[rev-vdW-DF2] PbHfCO [P3m1]: volume = 19 Å³ per atom
[DFT (LDA)] ZrWSi2 [Pmmm], P = 3 GPa: volume = 15 Å³ per atom
[DFT (PBEsol)] cubic PbTiO3 [Pm-3m], at 4 GPa: volume = 12 Å³ per atom [measured: PbTiO3 (P4mm) at ambient pressure: volume = 12.62 Å³/atom (298 K, diffraction)]
[DFT (PBEsol)] Li2SrSnS4 [I-42m], -1.2% uniaxial strain along [100]: volume = 22 Å³ per atom [measured: unstrained Li2SrSnS4 (I-42m): volume = 21.94 Å³/atom (296 K, diffraction)]